Calculated properties

| Crystal | Space group | Case | Theory | Remark | Result | lab value |
|---|---|---|---|---|---|---|
| barium fluoride (BaF2) | Fm-3m, no. 225 | fixed SrF2 cell | PBE | doubtful | minimum optical phonon frequency ω_min at the Γ point (imaginary modes negative) 282.1 cm⁻¹ | - |
| Sn3Pb3Si2 | P3m1 | - | SevenNet-l3i5 (machine-learned potential) | - | minimum optical phonon frequency ω_min at the Γ point (imaginary modes negative) 17.91 cm⁻¹ | - |
| AlHf | P-6m2, no. 187 | - | MACE-MPA-0 (machine-learned potential) | - | minimum optical phonon frequency ω_min at the Γ point (imaginary modes negative) 134.2 cm⁻¹ | - |
| ordered NiSi0.25Ge0.75 | R3, no. 146 | - | MACE-MPA-0 (machine-learned potential) | - | minimum optical phonon frequency ω_min at the Γ point (imaginary modes negative) 103.7 cm⁻¹ | - |
| GaAlN2 | P3m1 | +1.5% biaxial strain in the (11-20) plane | PBE | - | minimum optical phonon frequency ω_min at the Γ point (imaginary modes negative) 180.4 cm⁻¹; mean electronic dielectric constant ε∞ 5.253; static refractive index n(0) averaged over directions 2.292 | Al0.5Ga0.5N (alloy, P63mc): electronic permittivity 4.4 (film, in the basal plane, infrared ellipsometry) |
| tin selenide (SnSe) | P4/nmm, no. 129 | - | LDA | - | minimum optical phonon frequency ω_min at the Γ point (imaginary modes negative) 51.81 cm⁻¹ | - |
| wurtzite indium antimonide | P6_3mc, no. 186 | -1.5% uniaxial strain parallel to [1-100] | PET-OMAD-S (machine-learned potential) | - | minimum optical phonon frequency ω_min at the Γ point (imaginary modes negative) 30.90 cm⁻¹ | - |
| WP | P-6m2 | - | PET-MAD-S 1.6 (machine-learned potential) | - | minimum optical phonon frequency ω_min at the Γ point (imaginary modes negative) 327.3 cm⁻¹ | - |
| Co3IrGeSi3 | R3, no. 146 | pressure: 3 GPa | SevenNet-l3i5 (machine-learned potential) | - | minimum optical phonon frequency ω_min at the Γ point (imaginary modes negative) 95.80 cm⁻¹ | - |
| wurtzite indium nitride | P6_3mc, no. 186 | biaxial ε∥ = +2%, (10-10) plane | GFN1-xTB (tight binding) | - | minimum optical phonon frequency ω_min at the Γ point (imaginary modes negative) 69.11 cm⁻¹ | - |
| β-LiAl | Fd-3m | +3% uniaxial strain along [001] | PBE | - | minimum optical phonon frequency ω_min at the Γ point (imaginary modes negative) 251.5 cm⁻¹ | - |
| CdPb2I6 | P3m1, no. 156 | - | SevenNet-l3i5+D3(BJ) (machine-learned potential) | - | minimum optical phonon frequency ω_min at the Γ point (imaginary modes negative) 10.37 cm⁻¹ | - |